Calculated properties

Formula; Symmetry; System; Theory; Remark; Calculated band gap [eV]; measured
ferroelectric TaLiO₃; R3c; -; PBE; -; 3.81; band gap = 4.53 eV (powder, diffuse reflectance)
ordered InI₀.₅Br₀.₅; Amm2; superlattice period 3 + 3; HSE06@PBE; -; 1.23; -
PbSe; -; sheet, two layers, turned 180°, Pb over Pb; HSE06; -; 0.70; -
CuPt-ordered GaP₀.₅As₀.₅; -; -; LDA; -; 0.82; GaP0.5As0.5 (alloy, F-43m): band gap = 2.05 eV
ordered Mg₀.₅Zn₀.₅Te; P3m1; -; PBE; -; 1.37; -
hafnium scandium nitride (HfScN₂); P4/mmm; superlattice period 1 + 1; PBE; -; 0.00; -
WMoS2Te2; P3m1; -; PBE+rVV10L; -; 0.52; -
ScGaO3; P63/mmc; -; HSE06; -; 4.91; -
CoBr2; -; sheet, two layers, turned 180°, Br over a deeper Br; rev-vdW-DF2; doubtful: the gap is so narrow that the bands may be crossed or inverted; 0.04; -
Fe₂SbSe; P6̄m2; -; HSE06; -; 0.00; -
Zr₃CN; R32; -; LAK; -; 0.00; -
Y-Mn-Ni-Co compound Y₂MnNiCo₂; Pmma; superlattice period 1 + 1; PBE; -; 0.00; -
CdZnSeTe; Pmm2; -; PBEsol; -; 0.53; -
manganese cobalt arsenide (MnCoAs); F4̄3m; -; optB86b-vdW; -; 0.00; -
NbHfCN; P3m1; -; LDA; -; 0.00; -
HfSeTe; -; atomically thin sheet, bilayer, 0° twist, Te atop Hf; PBE+D3(BJ); -; 0.00; -
palladium platinum arsenide (PdPtAs₄); C2; superlattice period 2 + 2; HSE06@PBE; doubtful: the k-points may have missed a band edge, or a crossing of bands; 1.25; -
dysprosium lutetium iridium boride (DyLuIr₆B₄); P6/mmm; superlattice period 1 + 1; PBEsol; -; 0.00; -
ordered In₀.₅Ga₀.₅Se; -; atomically thin sheet; HSE06; -; 2.47; -
CaCdAsH; P4/mmm; 2 + 2 superlattice; PBEsol; -; 0.00; -
Ag-Pt compound AgPt; P3m1; superlattice period 4 + 4; PBEsol; -; 0.00; -
ordered Hf₀.₂₅Zr₀.₂₅Ti₀.₅O₂; P2; superlattice period 1 + 1; GW (G₀W₀@PBE); -; 4.46; -
bismuth telluride (Bi₂Te₃); -; atomically thin sheet; RPBE+D3; -; 1.05; -
ZrTiSi2N4O2; P1; 1 + 1 superlattice; GW (G₀W₀@PBE); -; 4.48; -